Crystal & Space group & System & observed & Functional & Remark & Result \\
\hline
CuBaN & P42/mmc & Lu incorporated on the Ba sublattice (LuBa), 1 in 8 & - & r2SCAN & - & calculated HOMO-LUMO energy gap ΔEHL 0.000 eV \\
(001) ZnRbI3 surface & C2/m & 17.5 Å film & - & HSEsol & - & ionization potential (IP) 6.61 eV \\
Ga4Y16InMg11 & I4/mmm & - & - & r2SCAN & - & lattice parameter a 7.471 Å; lattice parameter c 29.99 Å \\
IrLa4O7 & C2/m & Ba incorporated on the La sublattice (BaLa) (8-fold site), 1 in 12 & - & r²SCAN+SOC & - & mean density of states in a window of roughly ±0.4 eV centred on EF 0.264 states/eV per atom \\
(010) ZrIn2Te3 surface & C2/m & 12.8 Å film & - & HSE06 & - & ionization potential (IP) 4.67 eV \\
LiCl & P63/mmc & - & LiCl (Fm-3m): volume = 17.00 Å³/atom (diffraction) & r2SCAN & - & mean atomic volume 16.4 Å^3/atom \\
AgCaSr & I4mm & - & - & PBEsol & - & lowest Γ-point phonon frequency excluding acoustic modes (imaginary reported as negative) 78.51 cm-1 \\
ZnTi2N & P63/mmc & B incorporated on the N sublattice (BN), 1 in 8 & - & r²SCAN+SOC & doubtful: it includes the strain energy of another functional's geometry & substitutional energy 3.22 eV \\
NiCoFe2Sn4Zr4 & P4 & - & - & r2SCAN & - & mean density of states in a window of roughly ±0.4 eV centred on EF 0.612 states/eV per atom; spin polarization ratio near the Fermi energy -11.33 %; maximum site-projected spin moment 2.282 Bohr magnetons \\
CaZrAs2O8 & C2/m & - & - & r2SCAN & - & calculated density 3.982 g/cm^3; mean NN distance 1.770 Å; lattice parameter a 8.396 Å; lattice constant b 5.628 Å; lattice parameter c 7.220 Å; lattice parameter β (conventional cell) 90.28 degrees \\
InAuNiSn & C2/m & - & - & r2SCAN & - & minimum nearest-neighbour distance 2.605 Å \\
Cu6PdRh & P4/mmm & neutral Cu vacancy (VCu) (next to 8 Cu and 4 Rh), 32-atom cell & - & r2SCAN & - & mean outward displacement of first-shell atoms from the defect site -0.026 Å; maximum host-atom displacement 0.061 Å \\
Al2Te5 & I4/m & - & - & LDA & - & average electron effective mass 0.51 m_0 \\
WCoGdNaO6 & P21 & Li incorporated on the Co sublattice (LiCo), 1 in 4 & - & PBEsol & - & lattice parameter a 5.342 Å; lattice constant b 5.476 Å; lattice parameter c 7.742 Å; avg. dopant–NN distance (6 neighbors) 2.103 Å; relative change in volume per atom 0.128 % \\
Cu2HfSe3 & C2/m & - & - & MACE-MPA-0 (machine-learned potential) & - & mean atomic volume 21.6 Å^3/atom \\
WSi & P4/nmm & (001) surface, 11.2 Å film & - & rev-vdW-DF2 & doubtful: it includes the strain energy of another functional's geometry & specific surface energy 4.43 J/m2 \\
A15 V3Pt & Pm-3n & - & - & PBEsol & - & mean density of states in a window of roughly ±0.4 eV centred on EF 1.226 states/eV per atom; Hill-averaged shear modulus GH 106.1 GPa; Young's modulus E in the Hill approximation 277.5 GPa; single-crystal elastic constant C11 431.3 GPa; single-crystal elastic constant C12 144.8 GPa; single-crystal elastic constant C44 86.68 GPa \\
(11-20) Zr4C3P surface & R-3m & 6.7 Å film & - & HSE06 & - & mean density of states in a window of roughly ±0.2 eV centred on EF 0.334 states/eV per atom \\
L12 SnPt3 & Pm-3m & Sc incorporated on the Sn sublattice (ScSn), 1 in 8 & - & HSE06 & doubtful: it includes the strain energy of another functional's geometry & substitutional energy -2.70 eV \\
Zr3Te2Se & R32 & - & - & r2SCAN & - & compression modulus 106 GPa \\
BaMg4In8 & C2/m & neutral In-on-Mg antisite (site 1 of 2), 26-atom cell & - & HSE06 & - & mean density of states in a window of roughly ±0.4 eV centred on EF 0.340 states/eV per atom \\
Al2Au2U & Cmme & - & - & LDA & not the ground state & mean density of states in a window of roughly ±0.4 eV centred on EF 1.815 states/eV per atom; spin polarization ratio near the Fermi energy 69.54 %; maximum site-projected spin moment 2.117 Bohr magnetons \\
AlIn7P4As4 & Pm & neutral In vacancy (VIn) (site 5 of 7), 32-atom cell & - & r2SCAN & - & mean outward displacement of first-shell atoms from the defect site -0.228 Å; maximum host-atom displacement 0.385 Å \\
Ca2Mg5Y & I4/mmm & - & - & PET-OMAD-S (machine-learned potential) & - & compression modulus 31 GPa \\
MnSeF & P3m1 & - & - & r²SCAN+rVV10 & - & lattice parameter a 3.376 Å; lattice parameter c 5.303 Å; calculated density 4.852 g/cm^3; mean NN distance 2.275 Å; mean layer spacing 5.303 Å \\
BaAu6Ge & R-3m & (11-20) surface, 10.2 Å film & - & r2SCAN & - & mean NN distance 2.647 Å; vertical distance between the film's topmost and bottommost nuclei 9.276 Å; minimum nearest-neighbour distance 2.488 Å \\
HfY4C3N2 & Cm & - & - & PBEsol & - & mean atomic volume 14.4 Å^3/atom \\
CoCuK2H6 & - & (11-20) surface slab, about 11 Å thick (on the ordered crystal's own axes), with Cl for the outermost H & - & LDA & - & calculated band gap 0.38 eV \\
Al2NiTi & P3m1 & neutral Al-on-Ti antisite defect (AlTi), 36-atom cell & - & HSE06 & - & mean density of states in a window of roughly ±0.4 eV centred on EF 0.381 states/eV per atom \\
Al3P2As & Pm & neutral interstitial Li atom (Li_i), 48-atom cell & - & HSE06 & - & calculated largest Eg near the Fermi energy 1.879 eV; calculated HOMO-LUMO energy gap ΔEHL 0.000 eV \\
AlAg3Mg4 & P4/mmm & - & - & r2SCAN & - & mean atomic volume 18.2 Å^3/atom \\
Sc3SiSe2 & C2/c & (010) surface, 11.4 Å film & - & HSE06 & - & mean density of states in a window of roughly ±0.2 eV centred on EF 0.441 states/eV per atom \\